crystal; symmetry; experiment; method; energy of formation [eV/atom]
Ba2Pb; I4/mmm; Ba2Pb (Pnma): formation enthalpy = -201 kJ/mol; r²SCAN+rVV10; -0.59
hexagonal Y2Cu2I; No. 187; -; r2SCAN; -0.61
orthorhombic SrAcTl2; No. 38; -; r2SCAN; -0.50
hexagonal Hg2Cd; No. 191; -; r2SCAN; 0.02
trigonal LiYCu2P2; No. 164; -; r2SCAN; -0.91
tetragonal AcNi2Sb2; No. 129; -; r2SCAN; -0.70
monoclinic CsAu(IO3)4; No. 5; -; r2SCAN; -0.45
orthorhombic Mg2Cu; No. 62; Mg2Cu (Fddd): formation enthalpy = -6.95 kcal/mol (298 K); LDA; 0.01
tetragonal Ag2BeSiTe4; No. 82; -; r2SCAN; -0.20
Ba2IrH5; Pmn21; -; r²SCAN+rVV10; -0.67
Ca2RhH7; Imm2; -; r2SCAN; -0.51
hexagonal Y2HTe2; No. 187; -; r²SCAN+rVV10; -1.45
rhombohedral Cs2TlAsI6; No. 148; -; r²SCAN+rVV10; -0.95
tetragonal LiCuO; No. 139; formation enthalpy = -391.1 kJ/mol (powder, 298 K, HCl solution calorimetry at room temperature); HSE06; -1.26
monoclinic Cd5(BO3)3F; No. 8; -; r2SCAN; -1.97
orthorhombic CsB3H8; No. 42; -; r2SCAN; -0.27